Computed values

[r2SCAN+rVV10] osmium ditelluride (OsTe2) in Pa-3, No. 205: V/N = 22.0 Å^3/atom; vs measured: volume = 21.81 Å³/atom (diffraction)
[PBE0] Li31MnO8SeCl15 in P4mm, No. 99: density ρ = 2.22 g/cc, energy relative to the most stable decomposition products = 42 meV atom⁻¹
[band alignment in G0W0 (on r2SCAN's bands)] Ba2Ge5N8 in Pmn21, (010) surface, against: water (remark: about 1.1 eV more on a face of like energy): quasiparticle ionisation energy (IE) from G_0W_0 = 5.03 eV, G0W0 electron affinity = 1.30 eV, G0W0 driving force for oxygen evolution at pH 7 = -0.22 eV, limiting overpotential available for splitting neutral water at the most stable facet from one-shot GW = -0.22 eV
[r2SCAN+rVV10] Mg3Pd2Te7 in P-3m1, No. 164: ΔEf = -0.57 eV atom⁻¹
[DFT-r2SCAN] hexagonal magnesium boron nitride: modulus of elasticity in shear = 41 GPa, Young's modulus = 110 GPa
[DFT-r2SCAN] VCrFeCo3 in P3m1, No. 156: V/N = 11.7 Å^3/atom
[r2SCAN+rVV10] arsenic telluride (As2Te3) in Pnma, No. 62: ΔEf = 0.01 eV atom⁻¹; vs measured: As2Te3 (monoclinic, C2/m): formation enthalpy = -37.7 kJ/mol (298.15 K)
[the study of doping limits (r2SCAN+rVV10, against HSE06's band edges)] Sn2GeO6 in P21/c, No. 14: p-type pinning energy relative to the VBM = 1.11 eV, n-type pinning energy below the CBM = -1.98 eV
[HSE06 with spin-orbit coupling] Sr4Bi2O in I4mm, No. 107: calculated band gap Eg = 0.89 eV
[r2SCAN+rVV10] AuIn31P31I in R3m: net magnetic moment μ = 0.00 Bohr magnetons per atom
[DFT-r2SCAN] Sm2HfN3 in Immm, No. 71: bulk elastic modulus = 153 GPa
[a learned potential, on a structure that the potential relaxed and DFT didn't] YNb3O9 in P21/m, No. 11: mean atomic volume of the structure optimised with a machine-learned potential and not with DFT = 11.49 Å^3/atom, MLIP formation energy (MLIP-relaxed structure, no DFT relaxation) = -3.134 eV atom⁻¹, ML-potential decomposition energy (negative if stable, structure relaxed by the potential and not by DFT) = 16 meV atom⁻¹
[r2SCAN+rVV10] MgB12 in Fm-3m: bulk elastic modulus = 210 GPa
[a search for hops corrected in HSE06 (with a learned potential, which alone relaxed some or all structures)] MgZn3O4 in P-43m, No. 215, ion: Cu, by: interstitial, directions: 1: HSE06-calculated migration energy Em of Cu_i along the easiest route = 1.07 eV
[DFT-r2SCAN] Sc4Cu7Be in P-3m1: calculated band gap Eg = 0.00 eV
[r2SCAN+rVV10] Lu5Bi3S12 in C2, No. 5: ΔEf = -1.59 eV atom⁻¹